DFT results

Within SevenNet-0 (machine-learned potential), bronze-phase TiO₂ is found to have an average volume per atom of 12.2 Å3/atom. Experiment gives TiO2 (P42/mnm) a volume of 10.41 Å³/atom (diffraction).
Within PBEsol, Co₂BaAs₂ in I4/mmm, tetragonal is found to have an average volume per atom of 19.0 Å3/atom.
Within SevenNet-0 (machine-learned potential), Zn₃MgO₄ in P1, triclinic (Cm order with 42% unlike pairs) is found to have an average volume per atom of 12.4 Å3/atom.
Within rev-vdW-DF2, GeSb₂SeTe₃ in R3m, rhombohedral (+1.6% biaxial strain in the (0001) plane) is found to have an average volume per atom of 29.3 Å3/atom.
AlGa₃As₄ in P4̄m2, tetragonal was studied in PBEsol, where its average volume per atom equals 23.0 Å3/atom.
Within PBE, AgScRb₂Br₆ in Fm3̄m, cubic (+3% biaxial strain in the (111) plane) is found to have an average volume per atom of 34.7 Å3/atom.
Al₃Os₂C in Pmn2₁, orthorhombic (at 8 GPa) was studied in PBE, where its average volume per atom equals 13.8 Å3/atom.
Within PBE, beta-Ga₂O₃ in C2/m, monoclinic (+3% biaxial strain in the (001) plane) is found to have an average volume per atom of 11.5 Å3/atom. Experimentally, unstrained Ga2O3 (C2/m) has a volume of 10.44 Å³/atom (273 K, diffraction).
antiferroelectric orthorhombic HfPbO₃ (+0.5% uniaxial strain along [010]) was studied in PBE, where its average volume per atom equals 14.3 Å3/atom. In the lab, unstrained HfPbO3 (Pbam) shows a volume of 14.10 Å³/atom (100 K, diffraction).
Within EAM (force field), Ni₅Fe in P3̄m1, trigonal (+1.2% uniaxial strain along [0001]) is found to have an average volume per atom of 11.1 Å3/atom.
TiLa₂MgO₆ in P2₁/c, monoclinic was studied in PET-OMat-S (machine-learned potential), where its average volume per atom equals 12.5 Å3/atom. In experiments on TiLa2MgO6 (P21/c), the volume is 12.10 Å³/atom (diffraction).
SiGe in I4̄m2, tetragonal was studied in r²SCAN, where its average volume per atom equals 16.9 Å3/atom.
Within PBEsol, PbZnTe2 in R-3m is found to have an average volume per atom of 27.6 Å3/atom.
Within GFN1-xTB (tight binding), beta-tin Si (+1.5% uniaxial strain along [110]) is found to have an average volume per atom of 17.0 Å3/atom. Experimentally, unstrained Si (Fd-3m) has a volume of 20.02 Å³/atom (diffraction).
Within PBEsol, fcc Pt is found to have an average volume per atom of 15.0 Å3/atom. Measurements on Pt (Fm-3m) find a volume of 15.09 Å³/atom (diffraction).
CaAl2Ge2 in P-3m1 was studied in PBE, where its average volume per atom equals 21.9 Å3/atom. Experiment gives it a volume of 21.68 Å³/atom (293 K, diffraction).
Within MACE-MPA-0 (machine-learned potential), rock-salt InAs in Fm-3m is found to have an average volume per atom of 23.4 Å3/atom. When InAs (F-43m) is measured, the volume is 27.79 Å³/atom (diffraction).
Within LDA, P₂O₃ in Fd3̄m, cubic is found to have an average volume per atom of 15.2 Å3/atom. Experimentally, P2O3 (P21/m) has a volume of 16.60 Å³/atom (diffraction).
Within PBE, Au₄BaP₂ in R3̄m, rhombohedral is found to have an average volume per atom of 21.5 Å3/atom.
Sc₂Cu₂S₃Se in C2, monoclinic (at 0.5 GPa) was studied in PET-MAD-S 1.6 (machine-learned potential), where its average volume per atom equals 21.4 Å3/atom.
Nb₂Hf₃N₅ in R3̄m, rhombohedral (+0.5% uniaxial strain along [1-100]) was studied in PBEsol, where its average volume per atom equals 11.0 Å3/atom.
cubic RbCdF3 in Pm-3m was studied in SevenNet-0 (machine-learned potential), where its average volume per atom equals 18.3 Å3/atom.
Within PBEsol, La2LuFeO6 in P4/mmm (at 5 GPa) is found to have an average volume per atom of 12.6 Å3/atom.
Within PBE+D3(BJ), Mo2Se3Te in P3m1 (-1% biaxial strain in the (0001) plane) is found to have an average volume per atom of 20.4 Å3/atom.
FeCoB2 in P21/m (+0.75% uniaxial strain along [010]) was studied in PET-OMat-S (machine-learned potential), where its average volume per atom equals 7.9 Å3/atom.
Within MACE-MPA-0 (machine-learned potential), Ta₂RuTiPb₄O₁₂ in I4/mmm, tetragonal is found to have an average volume per atom of 13.3 Å3/atom.
Within PBEsol, Ti₃Ba₄O₁₀ in Cmce, orthorhombic (at 9 GPa) is found to have an average volume per atom of 12.9 Å3/atom.
GaInAs₂ in Cm, monoclinic was studied in PET-MAD-S 1.6+D3(BJ) (machine-learned potential), where its average volume per atom equals 25.3 Å3/atom.
Sc2AlIn3N6 in P1 was studied in SevenNet-0 (machine-learned potential), where its average volume per atom equals 14.5 Å3/atom.
AuPt in R3̄m, rhombohedral (+0.8% biaxial strain in the (0001) plane) was studied in EAM (force field), where its average volume per atom equals 17.2 Å3/atom.
Within MACE-MPA-0 (machine-learned potential), ZrHf₃O₈ in Amm2, orthorhombic (+3% uniaxial strain along [001]) is found to have an average volume per atom of 11.7 Å3/atom.
Within r2SCAN+D3(BJ), ZrSe₂ in I4₁/amd, tetragonal is found to have an average volume per atom of 26.2 Å3/atom.